With HSE06+D3, we obtain for KI in Fm-3m a mean atomic volume of 41.2 Å³/atom. When it is measured, the volume is 44.09 Å³/atom (diffraction).

With BEEF-vdW, we obtain for Co2FeSi in Fm-3m a magnetic moment of 1.41 μ_B/atom. Experimentally, Co2FeSi (Fm-3m) has a saturation moment per atom of 1.5 μB (L2_1 Heusler).

With PBE0, we obtain for chalcopyrite CuAlTe2 an enthalpy of formation of -0.53 eV/atom.

With LAK, we obtain for zinc-blende BP an enthalpy of formation of -0.50 eV/atom. In experiments on BP (F-43m), the formation enthalpy is -115 kJ/mol (give or take 0.024, from β-rhombohedral boron and white phosphorus, at 298 K, by fluorine combustion calorimetry).

With HSE06, corrected for spin-orbit coupling, we obtain for double perovskite Cs2TlAgBr6 a calculated smallest valence-to-conduction band separation at the same k-point of 0.13 eV. In experiments on it, the band gap is 0.95 eV (double perovskite, direct, parity-forbidden transition).

With HSE06, corrected for spin-orbit coupling, we obtain for B1 LaTe an enthalpy of formation of -1.80 eV/atom. In experiments on LaTe (Fm-3m), the formation enthalpy is -279.2 kJ/mol (298 K, Knudsen effusion mass spectrometry).

Calculations on DyCuGe in #186 with revTPSS yield an a of 4.212 Å and a c lattice constant of 7.088 Å. In the lab, DyCuGe (P63mc) shows a = 4.231, c = 7.179 Å (polycrystal, 300 K, powder XRD).

With r2SCAN-L, we obtain for rock-salt ThS an enthalpy of formation of -1.99 eV/atom. When it is measured, the formation enthalpy is -399.6 kJ/mol (298 K).

Calculations on sillenite Bi12SiO20 with r2SCAN0 yield an orientation-averaged shear modulus G of 29.6 GPa, an isotropic Young's modulus of 77.4 GPa, an isotropic transverse contraction ratio of 0.306, an elastic constant C11 of 137 GPa, an elastic constant C12 of 31.1 GPa and an elastic constant C13 of 31.1 GPa. In experiments on it, the shear modulus is 33 GPa, the Young's modulus is 84 GPa, the Poisson's ratio is 0.28, the C11 is 128 GPa (cubic, single crystal) and the C12 is 29.7 GPa (cubic, single crystal, 298 K).

Calculations on Bi7O5F11 in #5 with HSE06, corrected for spin-orbit coupling (remark: it relaxed far from the starting structure) yield a calculated energy gap of 4.73 eV. Experiment gives it a band gap of 4.05 eV (UV-vis diffuse reflectance).

Calculations on marcasite-type OsP2 in Pnnm with MS2 yield an enthalpy of formation of -0.46 eV/atom. In experiments on OsP2 (Pnnm), the formation enthalpy is -31.5 kcal/mol (298 K).

With DFT (LDA), we obtain for Sr2InNbO6 in #14 (remark: of the electrons alone, at long wavelengths) an index of refraction of 2.18 and a refractive index anisotropy (Δn) of 0.0119.

Calculations on cubic BaTiO3 in Pm-3m with optB88-vdW yield an a of 4.006 Å. Measurements on it find a = 4.01 Å (cubic perovskite, just above 120 C).

With SCAN, we obtain for α-SrSiO3 in C2/c a calculated smallest valence-to-conduction band separation at the same k-point of 5.29 eV.

Calculations on L21 Ni2TiGa with vdW-DF3-opt2 yield a Ni spin magnetic moment ms of 0.00 Bohr magnetons and a Ti spin magnetic moment ms of 0.00 Bohr magnetons.

Calculations on B2 ScIr in #221 with revTPSS yield a mean atomic volume of 16.3 Å³/atom. Experimentally, it has a volume of 16.48 Å³/atom (diffraction).

With AM05, we obtain for BaCuSeF in #129 a mean atomic volume of 19.9 Å³/atom.

Calculations on NaBaP3O9 in P212121 with MS2 yield a mean atomic volume of 14.1 Å³/atom. Experiment gives it a volume of 14.02 Å³/atom (diffraction).

With r2SCANh, we obtain for Pb2V2O5(SeO3)2 in #2 (with r2SCAN cell and atomic positions) a calculated smallest valence-to-conduction band separation at the same k-point of 3.45 eV.

With PBE+D3, we obtain for TbN in #225 an elastic constant C33 of 354 GPa, an elastic constant C44 of 119 GPa and an elastic constant C66 of 119 GPa.

With DFT-PBEsol, we obtain for alpha-CuSCN an a of 6.510 Å, a cell parameter along the b axis of 10.923 Å and a c lattice constant of 7.081 Å. When CuSCN (Pbca) is measured, a = 6.662, b = 10.994, c = 7.224 Å (diffraction, on the paper's own axes).

Calculations on chalcopyrite CuAlSe2 with AM05 yield an a of 5.572 Å and a c lattice constant of 11.044 Å. When CuAlSe2 (I-42d) is measured, a = 5.617, c = 10.92 Å (chalcopyrite, 298 K).

Calculations on Be2SiO4 in #148 with DFT-HSE06 yield an orientation-averaged shear modulus G of 104 GPa, an isotropic Young's modulus of 265 GPa, an isotropic transverse contraction ratio of 0.269, an elastic constant C11 of 335 GPa, an elastic constant C12 of 140 GPa and an elastic constant C13 of 91.7 GPa. In the lab, Be2SiO4 (R-3) shows a shear modulus of 98.9 GPa (isotropic average of measured elastic constants), a C11 of 341.9 GPa (phenacite, single crystal, 298 K), a C12 of 148 GPa (phenacite, single crystal, 298 K) and a C13 of 136 GPa (phenacite, single crystal, 298 K).

Calculations on LiBa4Ta3O12 in P63mc with r2SCAN+rVV10 yield an a of 5.777 Å and a c lattice constant of 19.058 Å. Measurements on it find a = 5.802, c = 19.085 Å (8H perovskite).